{"compound": "Li₂Hf₃Os₂In₂", "space_group": "I4/mmm, #139", "method": "r2SCAN meta-GGA", "volume [Å³/atom]": 19}
{"compound": "Cs₂Ba₂V₃F₁₂", "space_group": "P-3, #147", "method": "r²SCAN+rVV10", "volume [Å³/atom]": 15}
{"compound": "KRe₃O₂N₄", "space_group": "Amm2, #38", "method": "r²SCAN+rVV10", "volume [Å³/atom]": 14}
{"compound": "Si₂H₆S", "space_group": "P4₂nm, #102", "experiment": "Si2H6S (Pbcn): volume 14.48 Å³/atom (diffraction)", "method": "r²SCAN+D4", "volume [Å³/atom]": 15}
{"compound": "CsHf₂Se₆", "space_group": "Immm, #71", "method": "HSE06 hybrid DFT", "volume [Å³/atom]": 27}
{"compound": "Rh2BiSb", "space_group": "P21/m", "system": "no spin", "method": "r2SCAN meta-GGA", "volume [Å³/atom]": 20}
{"compound": "Ga₄PbBi₅", "space_group": "R3m, #160", "method": "r2SCAN meta-GGA", "volume [Å³/atom]": 34}
{"compound": "Cu(AsF6)F", "space_group": "Imma", "method": "DFT (PBE)", "volume [Å³/atom]": 16}
{"compound": "KLi2CuSe2", "space_group": "P4/nmm", "method": "r2SCAN meta-GGA", "volume [Å³/atom]": 20}
{"compound": "RbAs", "space_group": "P3₁21, #152", "experiment": "RbAs (P212121): volume 34.27 Å³/atom (diffraction)", "method": "HSEsol", "volume [Å³/atom]": 35}
{"compound": "BiCuSeCl₂", "space_group": "Pnma, #62", "method": "r²SCAN+rVV10", "volume [Å³/atom]": 23}
{"compound": "ZrBr", "space_group": "C2/m", "experiment": "ZrBr (R-3m): volume 24.86 Å³/atom (diffraction)", "method": "DFT (PBE)", "volume [Å³/atom]": 25}
{"compound": "CaTcO₃", "space_group": "R-3c, #167", "experiment": "CaTcO3 (Pnma): volume 11.53 Å³/atom (4 K, diffraction)", "method": "r2SCAN meta-GGA", "volume [Å³/atom]": 12}
{"compound": "RbScBr3", "space_group": "P63/mmc", "method": "r²SCAN+rVV10", "volume [Å³/atom]": 31}
{"compound": "MgMn₂Cl₆", "space_group": "Pnnm, #58", "method": "r²SCAN+U+rVV10", "volume [Å³/atom]": 22}
{"compound": "Ba₅SrO₂(CO₄)₂", "space_group": "P2₁, #4", "method": "r2SCAN meta-GGA", "volume [Å³/atom]": 16}
{"compound": "La₂CuMnO₆", "space_group": "I4/m, #87", "method": "r2SCAN meta-GGA", "volume [Å³/atom]": 12}
{"compound": "dilithium tetrafluoroberyllate", "space_group": "Pbam, #55", "experiment": "Li2BeF4 (R-3): volume 10.82 Å³/atom (diffraction)", "method": "r²SCAN0", "volume [Å³/atom]": 8}
{"compound": "Tl₂Ca₂Se₃", "space_group": "R-3m, #166", "method": "DFT (PBE)", "volume [Å³/atom]": 31}
{"compound": "Ir₂Si", "space_group": "Fm-3m, #225", "method": "r2SCAN meta-GGA", "volume [Å³/atom]": 15}
{"compound": "LiMgFeF₆", "space_group": "Cmmm, #65", "method": "r²SCAN+U", "volume [Å³/atom]": 11}
{"compound": "BaMn₂O₄", "space_group": "Pbcm, #57", "method": "r²SCAN+U+rVV10", "volume [Å³/atom]": 13}
{"compound": "KTlAl2O4", "space_group": "R3", "method": "r2SCAN meta-GGA", "volume [Å³/atom]": 15}
{"compound": "strontium gadolinium tantalate", "space_group": "I4/m, #87", "method": "r2SCAN meta-GGA", "volume [Å³/atom]": 14}